TaMo8 [I4/mmm, no. 139], P = 6 GPa | r2SCAN | lattice constant a 9.438 Å | length of lattice vector c 3.148 Å | mass per unit volume 11.23 g cm⁻³ | average distance from each atom to its closest neighbor 2.702 Å | minimum first-shell distance around Mo 2.677 Å | d_max from Mo to its first coordination shell 2.749 Å
Ta2MoO8 [Cmmm] | LDA | density of electronic states g(E) within roughly 0.4 eV on either side of the Fermi level 0.173 states/eV per atom
BaRh2S6 [P-31m, no. 162] | PET-OMAD-S (machine-learned potential) | c11 106.0 GPa | c12 97.43 GPa | c13 47.40 GPa | c33 117.1 GPa | c44 8.84 GPa
TiRhP [Pnma, no. 62] | r2SCAN | E_f -1.3 eV per atom
Cd5Hg3Se6Te2 [R3m] | Stillinger-Weber (force field) | B0 49 GPa
FeNi5 [P4/mmm] | PET-OMat-S (machine-learned potential) | lowest ω_opt(Γ) (< 0 if imaginary) 108.3 cm^-1
WGe2 [I4/mmm, no. 139] | SCAN+rVV10 | cell volume per atom 15 Å^3/atom
modified spinel Mg2SiO4, +3.6% (001) biaxial strain | r2SCAN | lattice constant a 5.899 Å | b-axis length 11.84 Å | length of lattice vector c 8.030 Å | mass per unit volume 3.333 g cm⁻³ | average distance from each atom to its closest neighbor 1.796 Å | minimum first-shell distance around Si 1.650 Å; vs expt.: Mg2SiO4 (Imma): a = 5.698, b = 11.438, c = 8.257 Å (diffraction, on the paper's own axes); unstrained Mg2SiO4 (wadsleyite, Imma): density = 3.47 g/cm³
RbCd2Zn2As3 [P-4m2, no. 115] | AM05 | computed band gap 0.4 eV
ordered RhAl0.625Ga0.375 [R3, no. 146] | r2SCAN | E − E(P1 order, 58% unlike pairs) -0.786 meV/atom
FeCo4Pt6Cu [Pmm2, no. 25] | PBEsol | cell volume per atom 13 Å^3/atom
Mg6Te5Se [C2/m, no. 12] | vdW-DF2 | cell volume per atom 27 Å^3/atom